formula, space group, case, theory, remark, result, measured
distorted antiperovskite Ca₃AsN, -, -, HSE, -, calculated direct band gap 1.68 eV; calculated band gap including spin-orbit coupling 1.64 eV, -
Zr3TiMn8, P3m1, -, r²SCAN, -, largest atomic magnetic moment 3.35 Bohr magnetons; μ_0M_s 0.00 T; magnitude of the spin polarisation P at the Fermi energy 0.00 %, -
tetragonal Mn₂Sb, P4/nmm, -, r²SCAN, the magnetic order is undecided, net magnetization 0.29 μB per atom, "saturation moment per atom 0.553 μB (polycrystal, SQUID magnetometry)"
tetragonal CaSb₂Se₂F₄, I4/mmm, -, HSE, -, calculated direct band gap 1.99 eV, -
triclinic iron scandium vanadium oxide (FeSc₈V₇O₃₂), P1, -, r²SCAN, -, calculated density 4.29 g/cm³; E_compound − E_competing phases 45 meV atom⁻¹; E_coh 6.34 eV per atom, -
Mg2BN2Br, C2/c, -, r²SCAN+rVV10, -, position of the hole polaron level relative to the valence band edge 0.91 eV; self-trapping energy EST of a hole 0.29 eV, -
orthorhombic rubidium vanadium oxide (RbVO₃), Pbcm, -, r²SCAN, -, calculated direct band gap 3.48 eV, "band gap 3.1 eV (powder, 295 K, diffuse reflectance)"
AgAuSe, Cmcm, -, r²SCANh, -, E_form -0.15 eV per atom, -
tetragonal BaCuSeF, P4/nmm, -, TASK, -, calculated energy difference ΔEg between the smallest direct and fundamental band gaps in TASK 0.00 eV, -
monoclinic sodium strontium aluminum phosphide (NaSr₂AlP₃), C2/m, (201̄)-oriented surface, r²SCAN+rVV10, -, surface energy σ 0.83 J/m2, -
hexagonal zirconium cobalt arsenide (Zr₆CoAs₂), P6̄2m, "(112̄0)-oriented surface, spin polarisation off", r²SCAN+rVV10, -, surface energy σ 1.88 J/m2, -
BiB15Se16, Cm, -, r²SCAN+D4, -, shear modulus 25 GPa; E 63 GPa, -
tetragonal CdIn₂GeAs₄, I4̄2m, -, r²SCAN, -, E_form -0.27 eV per atom, -
monoclinic NaScGe₂O₆, C2/c, Vac_O× defect, r²SCAN, -, ΔM_tot per vacancy 0.00 Bohr magnetons, -
cubic hafnium tantalum nitride (HfTa₆₃N₆₄), Fm3̄m, -, GGA-PBEsol, -, net magnetization 0.00 μB per atom, -
Y4BSe3, Cmmm, -, r²SCAN, -, mean atomic volume 23.1 Å³/atom, -
hexagonal tantalum chromium boride (Ta₂CrB₆), P6/mmm, -, r²SCAN+rVV10, -, shear modulus 215 GPa; E 512 GPa, -
monoclinic rubidium thallium oxide (Rb₃TlO₃), P2₁/c, Vac_O defect, "r²SCAN, against HSE06's band edges", -, EC − ED of the O vacancy 1.34 eV; distance of the deepest charge transition level from the closer band edge 1.34 eV, -
orthorhombic GaTeBr, Pnnm, -, r²SCAN+rVV10, -, calculated density 4.98 g/cm³; E_compound − E_competing phases -48 meV atom⁻¹; E_coh 3.01 eV per atom, GaTeBr (phase not stated): density 4.83 g/cm³
trigonal K₃Tb(PO₄)₂, P3̄m1, -, HSE, 4f levels left out, calculated direct band gap 6.79 eV; calculated band gap including spin-orbit coupling 6.69 eV, -
tetragonal Ce₂MgNi₂ intermetallic, P4/mbm, -, r²SCAN, -, E_form -0.25 eV per atom, -
LiNbO3-type ZnSnO3, R3c, (11-20) surface, the study of adsorption in HSE06+D4 (starting from r²SCAN+rVV10's structures), at this coverage, ΔE_H* (HSE06+D4) -0.85 eV, -
Rb2Au3, Immm, (001) surface, r²SCAN, "on (001), next to Au and Rb", "dissociation barrier of adsorbed N₂ (r2SCAN) 6.39 eV; r²SCAN barrier height Eb for dissociative chemisorption of gaseous N₂ 6.29 eV; adsorption energy ΔE_ads of N₂ dissociated into neighboring fragments, calculated with r2SCAN 3.96 eV; TS energy for N₂ bond scission calculated with the r2SCAN meta-GGA 6.294 eV", -
orthorhombic Nd₃Ni₂Sn₇ intermetallic, Cmmm, (151)-oriented surface, r²SCAN, -, energy of oxygen adsorption with the regularized-restored SCAN (r²SCAN) functional -1.01 eV, -
triclinic MgGe₄V₂O₁₂, P1, -, r²SCAN+U, -, calculated density 4.43 g/cm³; E_compound − E_competing phases 43 meV atom⁻¹, -
trigonal AlSiTe₃, P3̄1m, -, r²SCAN+rVV10, -, shear modulus 18 GPa; E 45 GPa, -
triclinic Ca₃AlTi₂Si₃O₁₄F, P1̄, (104̄)-oriented surface, r²SCAN, -, VBM depth below vacuum 6.75 eV, -
orthorhombic CaPt intermetallic, Cmcm, -, r²SCAN, -, mean atomic volume 22.8 Å³/atom, -
cubic BaSr₁₅Ge₁₆O₄₈, Fm3̄m, -, r²SCANh, -, calculated band-gap energy 1.91 eV, -
monoclinic Cd₂Si₂Sb₃P, C2, (010)-oriented surface, r²SCAN, -, surface energy σ 0.60 J/m2, -
Ti3SiC, Pm-3m, (100) surface, r²SCAN, -, surface energy σ 1.50 J/m2, -
Ga3AlP4, I-42m, -, HSE, -, calculated direct band gap 2.30 eV; calculated band gap including spin-orbit coupling 2.25 eV, -